{"formula": "YLiAu4", "sg": "R3m", "xc": "DFT (r2SCAN)", "resistivity ρ at 300 K [micro-ohm cm]": 84.9}
{"formula": "SrAg2PtGe", "sg": "I4mm", "xc": "DFT-PBEsol", "resistivity ρ at 300 K [micro-ohm cm]": 20.8}
{"formula": "YNiSi", "sg": "P4/nmm", "xc": "DFT (r2SCAN)", "resistivity ρ at 300 K [micro-ohm cm]": 76.0}
{"formula": "hcp Mg", "case": "ε = -3.6% along [11-20], all other strain components zero", "xc": "DFT (r2SCAN)", "resistivity ρ at 300 K [micro-ohm cm]": 3.9, "experiment": "unstrained Mg (P63/mmc): resistivity 4.46 μΩ cm (298 K, 99.80% pure)"}
{"formula": "V6CN2", "sg": "P-31m", "xc": "DFT-PBEsol", "resistivity ρ at 300 K [micro-ohm cm]": 30.5}
{"formula": "LaIr2B2N", "sg": "I4/mmm", "xc": "DFT-PBEsol", "resistivity ρ at 300 K [micro-ohm cm]": 16.8}
{"formula": "BaLa2Se3", "sg": "P-3m1", "xc": "DFT (r2SCAN)", "resistivity ρ at 300 K [micro-ohm cm]": 42.2}
{"formula": "Ag3Al", "sg": "Cmmm", "xc": "DFT (r2SCAN)", "resistivity ρ at 300 K [micro-ohm cm]": 6.0, "experiment": "Ag3Al (P4332): resistivity 36.4 μΩ cm (298 K)"}
{"formula": "MgLaCd2", "sg": "R-3m", "case": "at the lattice parameters of MgLaAg2", "xc": "DFT-PBEsol", "resistivity ρ at 300 K [micro-ohm cm]": 37.5}
{"formula": "NbWRuC3", "sg": "Amm2", "xc": "DFT-PBEsol", "resistivity ρ at 300 K [micro-ohm cm]": 41.9}
{"formula": "TiP-type ZrAs", "case": "sheared by +5.4% between the [11-20] and [0001] axes", "xc": "DFT-PBEsol", "resistivity ρ at 300 K [micro-ohm cm]": 34.2, "experiment": "unstrained ZrAs (P63/mmc): resistivity 393 μΩ cm (powder, 300 K, four-lead)"}
{"formula": "CuAl7", "sg": "C2/m", "xc": "DFT (r2SCAN)", "resistivity ρ at 300 K [micro-ohm cm]": 5.2}
{"formula": "LaScNi2Ga2", "sg": "P-3m1", "xc": "DFT-PBEsol", "resistivity ρ at 300 K [micro-ohm cm]": 56.2}
{"formula": "LaIrAl5", "sg": "P4/mmm", "xc": "DFT (r2SCAN)", "resistivity ρ at 300 K [micro-ohm cm]": 14.0}
{"formula": "SrSnN", "sg": "P4/nmm", "xc": "DFT-PBEsol", "resistivity ρ at 300 K [micro-ohm cm]": 16.0}
{"formula": "TiAl2", "sg": "P2/m", "xc": "DFT (r2SCAN)", "resistivity ρ at 300 K [micro-ohm cm]": 19.1}